{"formula": "monoclinic ScLuSi₂O₇", "sg": "#5", "case": "+1.6% biaxial strain in the (010) plane", "xc": "PBEsol", "volume per atom [Å³/atom]": 12.1}
{"formula": "corundum-type Ga₂O₃", "xc": "GFN1-xTB (tight binding)", "lowest zone-center optical phonon frequency (negative if imaginary) [cm-1]": 77.92}
{"formula": "fcc Li", "xc": "optB88-vdW", "volume per atom [Å³/atom]": 19.7, "observed": "volume 21.35 Å³/atom (diffraction)"}
{"formula": "orthorhombic VNbN₂", "sg": "#25", "case": "-1.5% uniaxial strain along [100], other dimensions held", "xc": "PBE", "mean density of states in a window of roughly ±0.4 eV centred on EF [states/eV per atom]": 0.179}
{"formula": "BaSrHf2S6", "sg": "P-6m2", "xc": "MACE-MPA-0 (machine-learned potential)", "remark": "without LO-TO splitting", "ω_max(Γ) [cm-1]": 373}
{"formula": "orthorhombic IrWO₄", "sg": "#47", "xc": "PBE", "volume per atom [Å³/atom]": 11.3}
{"formula": "Sr2GaAl2Ge", "sg": "Pmm2", "case": "+0.75% biaxial strain in the (100) plane", "xc": "PET-OMat-S (machine-learned potential)", "E_strain [meV atom⁻¹]": 0.854, "mean in-plane normal stress in the tension-positive convention [GPa]": 0.692}
{"formula": "Ga4PAsSb2", "sg": "Cm", "xc": "optB88-vdW", "computed energy band gap [eV]": 0.00}
{"formula": "MgCdZn4O6", "sg": "P3m1", "xc": "PBEsol", "lattice parameter a [Å]": 3.287, "lattice parameter c [Å]": 16.06, "ρ [g/cm³]": 5.463, "mean nearest-neighbor separation [Å]": 1.985}
{"formula": "rhombohedral Ga₂NSb", "sg": "#160", "xc": "SevenNet-0 (machine-learned potential)", "volume per atom [Å³/atom]": 18.9}
{"formula": "AgAl", "sg": "R-3m", "case": "+1.2% biaxial strain in the (0001) plane", "xc": "PBEsol", "computed energy band gap [eV]": 0.00}
{"formula": "rhombohedral Hg₅Se₂Te₃", "sg": "#160", "xc": "PBE0", "computed minimum vertical band gap [eV]": 0.166}
{"formula": "tetragonal NbO₂", "sg": "#141", "case": "on the lattice of TiO2", "xc": "PBE", "mean density of states in a window of roughly ±0.2 eV centred on EF [states/eV per atom]": 0.264}
{"formula": "YScN2", "sg": "Cm", "xc": "PBE", "remark": "doubtful: the gap is so narrow that the bands may be crossed or inverted", "computed energy band gap [eV]": 0.08}
{"formula": "monoclinic LiAsSe₂", "sg": "#12", "case": "started as P-1", "xc": "PBE+D3", "energy difference ΔE with respect to the C2/m phase [meV atom⁻¹]": 0.00}
{"formula": "Ge2Sb2Te5", "sg": "Cm", "xc": "PET-OMat-S (machine-learned potential)", "volume per atom [Å³/atom]": 32.3}